Calculations on C13H10N4S5 (C2) with rVV10 yield an average volume per atom of 12.3 Å³ per atom. With CHGNet 0.3.0 (machine-learned potential), we obtain for LuScSi (I4/mmm, no. 139) ((001) in-plane biaxial strain of -2%) an average volume per atom of 21.5 Å³ per atom. Calculations on FeAu<sub>3</sub>F<sub>7</sub> (Cmmm, no. 65) with DFT (r2SCAN) yield an average volume per atom of 16.2 Å³ per atom. Calculations on PbMgS2 (P3m1) with PET-MAD-S 1.6 (machine-learned potential) yield an average volume per atom of 28.3 Å³ per atom. With DFT (r2SCAN), we obtain for RhLiZnGa (Pm, no. 6) an average volume per atom of 13.7 Å³ per atom. Calculations on CuGaTe<sub>2</sub> (Pm, no. 6) with r²SCAN+D3(BJ) yield an average volume per atom of 26.0 Å³ per atom. With BEEF-vdW, we obtain for MgLaPd (C2/m, no. 12) (P = 2 GPa) an average volume per atom of 24.7 Å³ per atom. With PET-OMat-S (machine-learned potential), we obtain for Zn<sub>3</sub>Al<sub>2</sub>S<sub>5</sub>Se (R3, no. 146) ((0001) in-plane biaxial strain of +2%) an average volume per atom of 22.5 Å³ per atom. Measurements on C7H3ClN2O2 (P-1) find a volume of 12.91 Å³/atom (294 K, diffraction). With rVV10, we obtain for C<sub>7</sub>H<sub>3</sub>ClN<sub>2</sub>O<sub>2</sub> (P-1, no. 2) an average volume per atom of 12.1 Å³ per atom. Calculations on NbWMoSe<sub>6</sub> (Cm, no. 8) with r²SCAN+D3(BJ) yield an average volume per atom of 20.8 Å³ per atom. As measured, unstrained Sb2Se2Te (R3m) has a volume of 28.79 Å³/atom (diffraction). Calculations on Sb2Se2Te (R-3m) (+2% uniaxial strain along [0001]) with DFT (LDA) yield an average volume per atom of 27.4 Å³ per atom. Calculations on MoPt (Pmma, no. 51) (+1% uniaxial deformation along [100]) with MEAM (force field) yield an average volume per atom of 14.9 Å³ per atom. Calculations on Fe<sub>2</sub>Co<sub>2</sub>Pd<sub>3</sub> (R3m, no. 160) ((0001) in-plane biaxial strain of +1.6%) with DFT-PBEsol yield an average volume per atom of 13.0 Å³ per atom. Calculations on In3Ga5Sb5As3 (Pmm2) (+0.5% biaxial strain in the (100) plane) with DFT (r2SCAN) yield an average volume per atom of 29.0 Å³ per atom. With DFT (r2SCAN), we obtain for Pb2HfNbO6 (Fm-3m) an average volume per atom of 13.7 Å³ per atom. With DFT (r2SCAN), we obtain for NiRu (Pm-3m, no. 221) an average volume per atom of 12.1 Å³ per atom.